Simulation summary

According to r²SCAN, the (100) surface of KPdH in Cmcm (5.4 Å film) has a surface energy of 0.33 J/m2. At the r2SCAN+SOC level, Nb5AsTe2 in Cm (close pair) (remark: doubtful: it includes the strain energy of another functional's geometry) shows an interaction energy of the pair (negative for attraction) of -0.167 eV. According to GGA-PBEsol, the (0 1 0) face of MgMnZn$_6$ intermetallic in #38 (12.4 Å film) has a work function of 3.94 eV. According to GGA-PBEsol, SrCo$_2$GeP in #107 has a lowest optical phonon at the zone centre (negative if imaginary) of 129.0 cm⁻¹. At the EAM (force field) level, FeAg$_4$Pd$_2$Cu$_2$ intermetallic in #8 shows a bulk modulus of 126 GPa. At the HSE06 level, FeCo$_3$Pt$_4$Ni$_6$ intermetallic in #6 shows a calculated band gap of 0.00 eV. According to HISS, the niobium sulfide Nb$_5$S$_2$ in #139 has a density of states within about 0.4 eV of the Fermi level of 0.479 states/eV per atom. At the PBEsol+DMFT level, FePtPd6Ni8 in Cmmm shows a largest lasting moment of a d shell in the paramagnet of 2.888 μB and a largest instantaneous moment of a d shell of 3.005 μB. At the SCAN+rVV10 level, Ga substituting for In in YInO3 in Pnma (12.5% Ga) shows a calculated widest gap near the Fermi level of 3.421 eV and a calculated gap between filled and empty levels of 3.421 eV. Experimentally, undoped YInO3 (P63cm) has a band gap of 3.8 eV (powder, diffuse reflectance edge). At the vdW-DF-cx level, a neutral vacancy on the molybdenum sublattice ($\mathrm{V_{Mo}}$) (site 2 of 3) in NbMo$_3$Se$_6$Te$_2$ in #156 (36-atom cell) shows a density of states within about 0.4 eV of the Fermi level of 0.446 states/eV per atom. According to HSE06, Cu$_2$GeSe$_3$(0 1 0) surface in #36 (10.1 Å film) has a calculated smallest direct gap of 1.382 eV. When bulk Cu2GeSe3 (Imm2) is measured, the band gap is 0.78 eV. At the HSE06 level, SrPtWO6 in P312 shows a lattice constant a of 5.229 Å, a lattice constant c of 5.351 Å, a density of 7.372 g/cm³, a mean distance to the nearest neighbour of 1.996 Å and a shortest distance between two atoms of 1.917 Å. At the PBEsol+D3(BJ) level, a neutral vacancy on the mercury sublattice ($\mathrm{V_{Hg}}$) in magnesium mercury sulfide MgHgS$_2$ in #122 (40-atom cell, from the pure elements) (remark: doubtful: it includes the strain energy of another functional's geometry) shows a formation energy of 3.69 eV. At the PET-OMat-S (machine-learned potential) level, the (1 0 0) face of BaAu$_2$InSn intermetallic in #119 (4.6 Å film) shows a surface energy of 0.51 J/m2. According to r2SCAN+SOC, a neutral platinum-on-copper antisite defect ($\mathrm{Pt_{Cu}}$) in Nb$_5$Pt$_4$Cu intermetallic in #123 (40-atom cell) has a density of states within about 0.4 eV of the Fermi level of 0.663 states/eV per atom. According to r²SCAN, tantalum at the niobium position ($\mathrm{Ta_{Nb}}$) in scandium niobium oxide Sc$_3$NbO in #166 (1 in 7) has a substitution energy of 0.30 eV. At the rVV10 level, Am2AsP in P4/mmm shows a density of states within about 0.4 eV of the Fermi level of 2.371 states/eV per atom, a spin polarisation near the Fermi level of 94.45 %, a largest spin moment on one atom of 5.925 μB and an energy of mixing from AmP and AmAs in the Fm-3m structure of 13.42 meV/atom. According to HSE06, In$_2$Al$_2$AsSb$_3$ in #1 has a calculated band gap of 0.77 eV. According to PBEsol+DMFT, CoPdNi$_2$ intermetallic in #123 has a largest lasting moment of a d shell in the paramagnet of 1.427 μB and a largest instantaneous moment of a d shell of 1.813 μB. At the r²SCAN level, a neutral vacancy on the ruthenium sublattice ($\mathrm{V_{Ru}}$) in Ti$_2$RuRh intermetallic in #225 (32-atom cell) shows a density of states within about 0.4 eV of the Fermi level of 0.860 states/eV per atom. At the HSE06 level, the (11$\bar{2}$0) face of magnesium lead tin selenide MgPbSnSe$_3$ in #156 (10.3 Å film) shows a calculated band gap of 1.15 eV. At the r2SCAN+SOC level, the scandium tantalum niobium carbide Sc$_3$TaNb$_2$C$_6$ in #12 shows a density of states within about 0.4 eV of the Fermi level of 0.144 states/eV per atom. At the r²SCAN level, a two-dimensional crystal of GeSbTe$_3$ shows a density of states within about 0.4 eV of the Fermi level of 0.477 states/eV per atom. According to HSE06, Ni3Ti-type ZrPt$_3$(0001) surface (6.9 Å film) has a work function of 5.07 eV. According to PBEsol+SOC, neutral interstitial silicon ($\mathrm{Si_{i}}$) in uranium rhenium silicide U$_4$Re$_7$Si$_6$ in #229 (34-atom cell) has a density of states within about 0.4 eV of the Fermi level of 0.896 states/eV per atom. According to r²SCAN, InGa$_3$P$_2$As$_2$ in #8 has a mean electron effective mass of 0.09 m_e. According to r²SCAN, the (1 1 0) face of Ba$_6$Mg$_2$In intermetallic in #69 (11.2 Å film) has a mean distance to the nearest neighbour of 3.587 Å, a distance between the film's outermost nuclei of 10.20 Å and a shortest distance between two atoms of 3.502 Å. According to r2SCANh, ScInCrWO8 in P3m1 has an onset of strong absorption (10 per μm) of 3.261 eV, a reflectance at 589 nm of 13.11 %, a refractive index at 589 nm of 2.135, an extinction coefficient at 589 nm of 0.000, a refractive index at 193 nm of 2.116 and an extinction coefficient at 193 nm of 0.832. At the GGA-PBEsol level, copper at the nickel position ($\mathrm{Cu_{Ni}}$) (site 1 of 3) in magnesium nickel oxide Mg$_3$Ni$_5$O$_8$ in #166 (1 in 10) (remark: not the ground state; doubtful: the cells may be in different spin or electronic states, so their differences needn't come from the stated change) shows a substitution energy of 0.86 eV. At the LDA level, a (001) film of TiCoGa2 (about 9 Å thick (on the ordered crystal's own axes)) shows a work function of 4.52 eV. At the r2SCAN+rVV10 level, silicon at the phosphorus position ($\mathrm{Si_{P}}$) in RbAlPH in #186 (1 in 18) shows a substitution energy of 2.59 eV. According to MACE-MPA-0+D3(BJ) (machine-learned potential), Lu4Sc2IrO12 in P1 has a bulk modulus of 159 GPa.